First-principles data

Q: What does LDA give for the neutral Te self-interstitial (Te_{i}) in rhombohedral Cr2 Te3 [R-3] (30-atom cell, Te-rich)?
A: The formation energy is 2.7 eV.

Task: estimate the rev-vdW-DF2 result for Hf4N3 [R3m] (remark: doubtful).
Answer: density of electronic states g(E) within roughly 0.4 eV on either side of the Fermi level 0.421 states/eV per atom

Task: estimate the r²SCAN result for PbGeP2 [P3m1].
Answer: calculated band gap Eg 0.4 eV

Q: What does RPBE give for zinc-blende MgO?
A: The volume per atom is 13 A^3/atom.
In experiments on MgO (Fm-3m), the volume is 9.33 Å³/atom (298 K, diffraction).